LuCu3Fe4O12 (Im-3): calculated and measured properties

Volume. Calculations give 9.55 Å³/atom with DFT (PBE) and 9.93 Å³/atom with r²SCAN+U. Experiment gives 9.74 Å³/atom (300 K, diffraction).